First-principles data

| compound | symmetry | system | theory | net moment [μB per atom] | observed |
|---|---|---|---|---|---|
| Fe2CoGe | #123 | -1% biaxial strain in the (100) plane | BEEF-vdW | 1.34 | unstrained Fe2CoGe (F-43m): saturation moment per atom 1.25 μB (polycrystal, 5 K, SQUID magnetometry at 5 T) |
| Y2Mn2CoNiGe4 | #21 | - | r2SCAN | 0.84 | - |
| NiC2N2S2 | #12 | - | AM05+U+SOC | 0.28 | - |
| ZrPtCoZn | I-4m2 | - | PBEsol+SOC | 0.24 | - |